* trigonal Ga$_{3}$PAsSb (#156): DFT (PBEsol) crystallographic density D$_{x}$ 5.114 g/cm^3, mean nearest-neighbor separation 2.433 Å, lattice parameter along the a axis 4.055 Å, c-axis lattice parameter 9.959 Å, mean Ga-site bond distance (CN = 4) 2.488 Å
* C14 Laves phase TiFe2 (P63/mmc), +2% biaxial strain in the (11-20) plane: MACE-MPA-0 (machine-learned potential) volume 13.2 Å^3/atom; vs experimental value: unstrained TiFe2 (P63/mmc): volume 13.00 Å³/atom (diffraction)
* monoclinic ordered Mg$_{0.5}$Zn$_{0.5}$O (#12), +3% uniaxial deformation along [010], cell otherwise fixed: DFT (r2SCAN) ΔE vs. the undeformed cell 8.147 meV atom⁻¹, uniaxial stress (tension positive) 8.906 GPa
* tetragonal ordered PbZr$_{0.5}$Hf$_{0.5}$O$_{3}$ (#107): MACE-MPA-0 (machine-learned potential) formation energy per atom -2.65 eV atom⁻¹
* Bi3Sb3SeS2Te6, sheet, -1.6% biaxial strain in its plane: DFT (LDA) mean nearest-neighbor separation 2.892 Å, vertical height h between the lowest and highest atoms 7.426 Å, shortest Sb–neighbor distance in the first coordination shell 2.945 Å, largest Sb–ligand distance in the first coordination shell 3.109 Å
* CuAlTe2 (P3m1), -2% biaxial strain in the (0001) plane: PET-OMAD-S (machine-learned potential) frequency of the lowest Γ-point optical mode (negative values denote imaginary frequencies) 35.93 cm⁻¹
* trigonal ordered Sn$_{0.25}$Si$_{0.75}$ (#156), [11$\bar{2}$0]–[0001] shear strain: +3%: optB88-vdW computed band gap 0.00 eV
* BaNiO3-type BaTiS$_{3}$: DFT (r2SCAN) formation energy per atom -1.95 eV atom⁻¹
* hexagonal SnReTe$_{4}$ (#187), P = 4 GPa: DFT (r2SCAN) electronic DOS in a window of about ±0.2 eV centered on the Fermi energy 0.715 states/eV per atom
* ZrSnSe$_{4}$, 2D sheet: WC work function Φ 5.95 eV
* B1 InN, +1.5% uniaxial deformation along [001], cell otherwise fixed: DFT (PBEsol) frequency of the lowest Γ-point optical mode (negative values denote imaginary frequencies) 220.3 cm⁻¹
* orthorhombic ordered Al$_{0.75}$Ga$_{0.25}$Sb$_{0.5}$As$_{0.5}$ (#35), +2.4% biaxial strain parallel to (001): DFT (PBE) directionally averaged hole effective mass (harmonic mean) 0.116 m₀
* MgO (P63mc): PBE0@PBE computed direct gap E$_{g}$,dir 5.782 eV; vs experimental value: MgO (Fm-3m): band gap 7.8 eV
* GeTi3O8 (P-4m2), on the lattice of HfTi3O8: DFT (PBE) frequency of the lowest Γ-point optical mode (negative values denote imaginary frequencies) 49.49 cm⁻¹, average high-frequency dielectric constant 6.213, n$_{avg}$ (long-wavelength limit, mean over directions) 2.493, birefringence (n$_{e}$ − n$_{o}$) -0.023
* Zn2PCl (P-4m2): BLYP volume 27.1 Å^3/atom
* cubic perovskite PbSnO$_{3}$, P = 9 GPa: BLYP computed band gap 1.37 eV; vs experimental value: PbSnO3 (Fd-3m) at ambient pressure: band gap 2.8 eV (powder, UV-vis diffuse reflectance)